We ran r2SCAN on NaBiAg2Cl6 (R3) (at 6 GPa) and found that its calculated smallest direct gap is 3.163 eV.
When Cs4Rb4ZnHgBi4 (C2/m) (at 1.5 GPa) is calculated with DD-RSH-CAM, the calculated smallest direct gap is 1.530 eV.
When La4Ti3O12 (R-3) (at 12 GPa) is calculated with PBE0, the calculated smallest direct gap is 5.337 eV. In the lab, La4Ti3O12 (R-3) at ambient pressure shows a band gap of 3.95 eV (powder, diffuse reflectance onset).
We ran r2SCAN on tricesium hexafluoroscandate (Fm-3m) (on the lattice of Cs3TbF6) and found that its calculated smallest direct gap is 6.693 eV.
We ran PBE0 on tetraiodomethane (Cmc2_1) and found that its calculated smallest direct gap is 3.298 eV.
We ran LDA on CoSCl (C2/m) and found that its calculated smallest direct gap is 0.436 eV.
We ran HSE06 on Bi2YS4Cl (C2/m) (at 1.5 GPa) and found that its calculated smallest direct gap is 2.780 eV.
When MgPb4Zn2Te7 (Imm2) is calculated with HSE06, the calculated smallest direct gap is 1.298 eV.
We ran PBE0 on RbPbBi (P6_3mc) and found that its calculated smallest direct gap is 1.081 eV.
We ran MS2 on CuInSnSe4 (Imma) (remark: doubtful: the gap is so narrow that the bands may be crossed or inverted) and found that its calculated smallest direct gap is 0.347 eV.
When C22H14N2 (P2_1/c) is calculated with HSE06+D3, the calculated smallest direct gap is 2.920 eV.
We ran HSE06 on GeSi2 (P-3m1) (+2.4% biaxial strain in the (0001) plane, other dimensions held) and found that its calculated smallest direct gap is 0.805 eV, its energy relative to the unstrained cell is 16.32 meV/atom and its mean in-plane stress, positive in tension is 5.106 GPa.
When LiCuGa2Te4 (I-42m) is calculated with HSE06, the calculated smallest direct gap is 1.034 eV.
We ran EV93 on Ge4Se3Te (R3m) and found that its calculated smallest direct gap is 1.079 eV.
We ran r2SCAN on Y2S2Te (P-3m1) and found that its calculated smallest direct gap is 2.402 eV.
When beta-CuCNS (P6_3mc) (+1.12% shear strain between [0001] and [11-20]) is calculated with HSE06, the calculated smallest direct gap is 3.555 eV, the hole mass (harmonic mean over directions) is 0.758 m_e, the energy relative to the unstrained cell is 0.071 meV/atom and the shear stress is 0.102 GPa. Measurements on CuCNS (rhombohedral beta-CuCNS, R3m) find a smallest direct gap of 3.84 eV (film, UV-vis absorption).